compound & space group & method & result & expt. \\
\hline
LaPdCuGe2 & I-4m2 & r2SCAN meta-GGA & Drude plasma frequency in the a direction 4.8 eV; ω$_{p}$ (E ∥ c) 6.4 eV & - \\
NaPt3B & P6/mmm & r2SCAN meta-GGA & Drude plasma frequency 5.4 eV; Fermi velocity v$_{F}$ (rms) 0.78 ×10⁶ m/s; electronic density of states N(E$_{F}$) for both spin directions 0.28 per eV per atom; EPC constant λ 0.21; electron-phonon coupling parameter for transport 0.21; energy below which phonons contribute 50% of the transport coupling constant λ$_{tr}$ 11 meV & - \\
platinum silicide (PtSi) & Cmcm, no. 63 & PBEsol + SOC & Drude plasma frequency 3.0 eV; Fermi velocity v$_{F}$ (rms) 0.55 ×10⁶ m/s; electronic density of states N(E$_{F}$) for both spin directions 0.18 per eV per atom; EPC constant λ 0.20; electron-phonon coupling parameter for transport 0.20; energy below which phonons contribute 50% of the transport coupling constant λ$_{tr}$ 11 meV & PtSi (Pnma): plasma energy 3.69 eV (film, IR ellipsometry) \\
Co-Ni compound CoNi$_{5}$ & Cmmm, no. 65 & DFT (PBEsol) & majority-spin plasma energy 5.3 eV; majority-spin density of states at the Fermi level 0.16 per eV per atom; λ$_{ep}$ for majority-spin carriers 0.057; majority-spin transport electron-phonon coupling constant 0.056; minority-spin plasma energy 3.3 eV; Fermi-level DOS of minority-spin electrons 1.12 per eV per atom & - \\
SmPdSb2 & P4/nmm & r2SCAN meta-GGA & Drude plasma frequency 4.3 eV; Fermi velocity v$_{F}$ (rms) 0.54 ×10⁶ m/s; electronic density of states N(E$_{F}$) for both spin directions 0.57 per eV per atom; EPC constant λ 0.81; electron-phonon coupling parameter for transport 0.79; energy below which phonons contribute 50% of the transport coupling constant λ$_{tr}$ 9.4 meV & - \\
ErZn2 & Imma & r2SCAN meta-GGA & Drude plasma frequency in the a direction 5.0 eV; Drude plasma frequency along b 4.2 eV; ω$_{p}$ (E ∥ c) 3.8 eV & - \\
ZrIrSi & Pnma & PBEsol + SOC & Drude plasma frequency 2.7 eV; Fermi velocity v$_{F}$ (rms) 0.27 ×10⁶ m/s; logarithmic average phonon frequency ω$_{log}$ 18 meV; root-mean-square phonon energy ħω_2 weighted by electron–phonon coupling 23 meV; EPC constant λ × second moment of the phonon energy ⟨ω²⟩ 280 meV²; median phonon energy weighted by α²F(ω)/ω 15 meV & - \\
NiCuAuZn & Pmmm & PBEsol + SOC & Drude plasma frequency 5.0 eV; Fermi velocity v$_{F}$ (rms) 0.71 ×10⁶ m/s; logarithmic average phonon frequency ω$_{log}$ 14 meV; root-mean-square phonon energy ħω_2 weighted by electron–phonon coupling 17 meV; EPC constant λ × second moment of the phonon energy ⟨ω²⟩ 36 meV²; median phonon energy weighted by α²F(ω)/ω 14 meV & - \\